Relaxed structures from a DFT study of AlAs (F-43m) with Ge on 1.56% of the Al sites (3.4×10²⁰ cm⁻³); periodic array of neutral dopants, at the undoped r2SCAN lattice

They can include metastable forms, forms that only their symmetry keeps from distorting, and reference structures, such as a clean host or a free molecule. Many lattices were held, and may come from another functional.

A doped cell (63 Al, 64 As and 1 Ge atoms, net moment 0.6 μB), relaxed in r2SCAN on the undoped crystal's lattice:
128
Lattice="0 11.3574 11.3574 11.3574 0 11.3574 11.3574 11.3574 0" pbc="T T T"
Ge 0 0 0
As 4.264 4.264 1.421
As 7.093 7.093 1.421
As 1.461 1.461 1.461
As 9.896 9.896 1.461
As 4.264 1.421 4.264
As 1.421 4.264 4.264
As 7.098 4.259 4.259
As 4.259 7.098 4.259
As 9.936 7.093 4.264
As 7.093 9.936 4.264
As 12.777 9.938 4.26
As 9.938 12.777 4.26
Al 5.679 5.679 5.679
Al 8.519 8.519 5.68
Al 14.198 8.517 5.68
Al 11.357 11.357 5.681
Al 8.517 14.198 5.68
Al 14.196 14.196 5.68
As 7.093 1.421 7.093
As 4.259 4.259 7.098
As 9.936 4.264 7.093
As 1.421 7.093 7.093
As 7.098 7.098 7.098
As 12.778 7.099 7.099
As 4.264 9.936 7.093
As 9.938 9.938 7.1
As 15.616 9.937 7.099
As 7.099 12.778 7.099
As 12.777 12.777 7.1
As 9.937 15.616 7.099
Al 8.519 5.68 8.519
Al 14.198 5.68 8.517
Al 5.68 8.519 8.519
Al 11.359 8.518 8.518
Al 17.035 8.517 8.517
Al 8.518 11.359 8.518
Al 14.197 11.356 8.518
Al 5.68 14.198 8.517
Al 11.356 14.197 8.518
Al 17.035 14.196 8.519
Al 8.517 17.035 8.517
Al 14.196 17.035 8.519
As 9.896 1.461 9.896
As 7.093 4.264 9.936
As 12.777 4.26 9.938
As 4.264 7.093 9.936
As 9.938 7.1 9.938
As 15.616 7.099 9.937
As 1.461 9.896 9.896
As 7.1 9.938 9.938
As 12.777 9.938 9.938
As 18.454 9.938 9.938
As 4.26 12.777 9.938
As 9.938 12.777 9.938
As 15.615 12.777 9.938
As 7.099 15.616 9.937
As 12.777 15.615 9.938
As 9.938 18.454 9.938
Al 11.357 5.681 11.357
Al 8.518 8.518 11.359
Al 14.197 8.518 11.356
Al 5.681 11.357 11.357
Al 11.357 11.357 11.357
Al 17.034 11.357 11.357
Al 8.518 14.197 11.356
Al 14.197 14.197 11.359
Al 19.863 14.209 11.362
Al 11.357 17.034 11.357
Al 17.036 17.036 11.361
Al 14.209 19.863 11.362
As 9.938 4.26 12.777
As 7.099 7.099 12.778
As 12.777 7.1 12.777
As 4.26 9.938 12.777
As 9.938 9.938 12.777
As 15.615 9.938 12.777
As 7.1 12.777 12.777
As 12.777 12.777 12.777
As 18.454 12.777 12.777
As 9.938 15.615 12.777
As 15.616 15.616 12.778
As 12.777 18.454 12.777
Al 8.517 5.68 14.198
Al 14.196 5.68 14.196
Al 5.68 8.517 14.198
Al 11.356 8.518 14.197
Al 17.035 8.519 14.196
Al 8.518 11.356 14.197
Al 14.197 11.359 14.197
Al 19.863 11.362 14.209
Al 5.68 14.196 14.196
Al 11.359 14.197 14.197
Al 17.035 14.198 14.198
Al 22.71 14.209 14.209
Al 8.519 17.035 14.196
Al 14.198 17.035 14.198
Al 11.362 19.863 14.209
Al 14.209 22.71 14.209
As 9.937 7.099 15.616
As 7.099 9.937 15.616
As 12.777 9.938 15.615
As 9.938 12.777 15.615
As 15.616 12.778 15.616
As 12.778 15.616 15.616
As 18.456 15.616 15.616
As 15.616 18.456 15.616
Al 8.517 8.517 17.035
Al 14.196 8.519 17.035
Al 11.357 11.357 17.034
Al 17.036 11.361 17.036
Al 8.519 14.196 17.035
Al 14.198 14.198 17.035
Al 11.361 17.036 17.036
Al 17.036 17.036 17.036
Al 22.712 17.036 17.036
Al 17.036 22.712 17.036
As 9.938 9.938 18.454
As 12.777 12.777 18.454
As 15.616 15.616 18.456
As 18.456 18.456 18.456
Al 14.209 11.362 19.863
Al 11.362 14.209 19.863
Al 22.71 19.863 19.863
Al 19.863 22.71 19.863
Al 14.209 14.209 22.71
Al 17.036 17.036 22.712
Al 19.863 19.863 22.71
